According to r²SCAN, Cs4ThO4 [#12] has a V/N of 26.0 Å³ per atom.
At the r2SCAN+rVV10 level, As4Te3S3 [#7] shows a V/N of 27.1 Å³ per atom.
At the r2SCAN+rVV10 level, cotunnite-type ThS2 shows a V/N of 22.4 Å³ per atom. In experiments on it, the volume is 22.25 Å³/atom (diffraction).
According to r2SCAN+U, Li2CrF4 [#12] has a V/N of 11.2 Å³ per atom.
At the GGA-PBEsol level, Ca2MgTl3 [#123] shows a V/N of 26.2 Å³ per atom.
At the r2SCAN+rVV10 level, CsAt [#225] shows a V/N of 60.0 Å³ per atom.
At the r2SCAN+rVV10 level, LiTlTe2 [I-42d] shows a V/N of 33.6 Å³ per atom.
According to r2SCAN+rVV10, Pb2SnGeTe4 [R-3m] has a V/N of 31.5 Å³ per atom.
According to HSE, InTaO3 [#148] has a V/N of 18.8 Å³ per atom.
At the r²SCAN level, HgGeF6 [#148] shows a V/N of 13.4 Å³ per atom.
At the r²SCAN level, double perovskite Sr2InTaO6 shows a V/N of 13.4 Å³ per atom. In the lab, it shows a volume of 13.35 Å³/atom (diffraction).
According to r²SCAN, NiSb2 [#58] has a V/N of 21.1 Å³ per atom. In experiments on it, the volume is 20.95 Å³/atom (diffraction).
At the r²SCAN level, MnFeSi [P-3m1] shows a V/N of 11.7 Å³ per atom.
At the r²SCAN level, AcRu4P12 [#204] shows a V/N of 15.7 Å³ per atom.
According to GGA-PBE, ErGa3 [#221] has a V/N of 19.2 Å³ per atom. As measured, it has a volume of 18.67 Å³/atom (diffraction).
At the r²SCAN level, CsNaAu [#63] shows a V/N of 47.6 Å³ per atom.
At the r²SCAN level, ZrO2 [#113] shows a V/N of 11.1 Å³ per atom. As measured, ZrO2 (P21/c) has a volume of 11.73 Å³/atom (298 K, diffraction).
According to r²SCAN, La2AgSBr5 [Pm] has a V/N of 27.5 Å³ per atom.
According to rev-vdW-DF2, K2MgRuH6 [#164] has a V/N of 14.7 Å³ per atom.
According to r²SCAN, Ba3Au2O6 [#47] has a V/N of 18.2 Å³ per atom.
According to r²SCAN, MgGa [#63] has a V/N of 19.8 Å³ per atom. Measurements on MgGa (I41/a) find a volume of 19.16 Å³/atom (diffraction).
At the r2SCAN+rVV10 level, MgTe [#194] shows a V/N of 31.4 Å³ per atom. When MgTe (P63mc) is measured, the volume is 32.42 Å³/atom (diffraction).
At the HSE level, Cu2CdO2 [#141] shows a V/N of 13.2 Å³ per atom.
At the r²SCAN level, SrTlIn [#186] shows a V/N of 30.5 Å³ per atom.